{"formula": "AlFeAc2O6", "sg": "P4/mbm, no. 127", "xc": "r²SCAN+U", "formation energy [eV per atom]": -3.26}
{"formula": "RbAgTe", "sg": "P4/nmm", "xc": "HSEsol", "net magnetic moment [μB per atom]": 0.00}
{"formula": "NiHgLi4O4", "sg": "R-3m, no. 166", "xc": "r²SCAN", "largest atomic moment [μB]": 1.37, "magnetisation [T]": 0.00, "lead of parallel spins over the best other order [meV per magnetic atom]": -11}
{"formula": "Sn4RhCs", "sg": "I4/mcm, no. 140", "xc": "r²SCAN", "volume [Å³ per atom]": 32.2}
{"formula": "Li6NiCl8", "sg": "Fm-3m", "xc": "r²SCAN+U", "largest atomic moment [μB]": 1.68, "magnetisation [T]": 0.00, "lead of parallel spins over the best other order [meV per magnetic atom]": -2}
{"formula": "Zn2Be15Sc2", "sg": "R-3m, no. 166", "xc": "GGA-PBE", "density [g/cm³]": 3.09, "cohesive energy [eV/atom]": 3.64, "states at Fermi level [per eV per atom]": 0.21}
{"formula": "ZrCaLi2O4", "sg": "I-4m2, no. 119", "xc": "HSE", "calculated least direct gap [eV]": 5.30, "density [g/cm³]": 3.66, "energy above competing phases [meV/atom]": 50}
{"formula": "Hg3AsSe4Br", "sg": "P63mc, no. 186", "xc": "HSE", "calculated band gap [eV]": 1.94, "experiment": "band gap = 2.1 eV (optical absorption)"}
{"formula": "CaPoO3", "sg": "P63, no. 173", "xc": "r²SCAN", "density [g/cm³]": 5.19, "energy above competing phases [meV/atom]": 100, "cohesive energy [eV/atom]": 4.46}
{"formula": "RbScSe2O8", "sg": "P-3, no. 147", "xc": "HSE", "calculated band gap [eV]": 6.27}
{"formula": "BaFeO4B", "sg": "P-6, no. 174", "xc": "r²SCAN", "density [g/cm³]": 4.83, "cohesive energy [eV/atom]": 5.96}
{"formula": "SnGaNi4Mn2", "sg": "P4/mmm, no. 123", "xc": "r²SCAN", "formation energy [eV per atom]": -0.31}
{"formula": "CuSiB6", "sg": "C2/m, no. 12", "xc": "r²SCAN+rVV10", "density [g/cm³]": 3.55, "energy above competing phases [meV/atom]": 103, "cohesive energy [eV/atom]": 5.77}
{"formula": "Tl4Fe3Cl12", "sg": "I4/m", "xc": "r²SCAN+U+rVV10", "calculated least direct gap [eV]": 1.34}
{"formula": "V4Hf5MgF30", "sg": "R-3, no. 148", "xc": "r²SCAN+U", "remark": "the magnetic order is undecided", "largest atomic moment [μB]": 2.28, "magnetisation [T]": 0.00, "lead of parallel spins over the best other order [meV per magnetic atom]": -1}
{"formula": "Mo8Li7O16", "sg": "Cm, no. 8", "xc": "r²SCAN+U", "density [g/cm³]": 5.41, "energy above competing phases [meV/atom]": 37}
{"formula": "Pb2CrO5", "sg": "C2/m", "xc": "GGA-PBE", "formation energy [eV per atom]": -1.58, "experiment": "formation enthalpy = -1172 kJ/mol, or -1.518 eV/atom (298.15 K, acid solution calorimetry)"}
{"formula": "CsSbAs2O6", "sg": "P-3m1, no. 164", "xc": "r²SCAN+rVV10", "net magnetic moment [μB per atom]": 0.00}
{"formula": "MnAg2F6", "sg": "P42/mnm, no. 136", "xc": "r²SCAN+U", "formation energy [eV per atom]": -2.00}
{"formula": "Co2Cs3I9", "sg": "P63/mmc, no. 194", "case": "spin polarization neglected", "xc": "r²SCAN+rVV10", "calculated least direct gap [eV]": 0.94}
{"formula": "Y2Fe3Co", "sg": "P63/mmc", "xc": "GGA-PBEsol", "density [g/cm³]": 7.37, "states at Fermi level [per eV per atom]": 0.80}
{"formula": "PrNaSe2", "sg": "R-3m, no. 166", "xc": "r²SCAN+rVV10", "formation energy [eV per atom]": -1.95}
{"formula": "CoNaF4", "sg": "P1, no. 1", "xc": "r²SCAN+U", "net magnetic moment [μB per atom]": 0.22}
{"formula": "AlGd2Ge2H", "sg": "P4/mbm, no. 127", "xc": "r²SCAN", "largest atomic moment [μB]": 7.04, "magnetisation [T]": 0.00, "size of the spin polarisation at Fermi level [%]": 0.0, "lead of parallel spins over the best other order [meV per magnetic atom]": -57.7}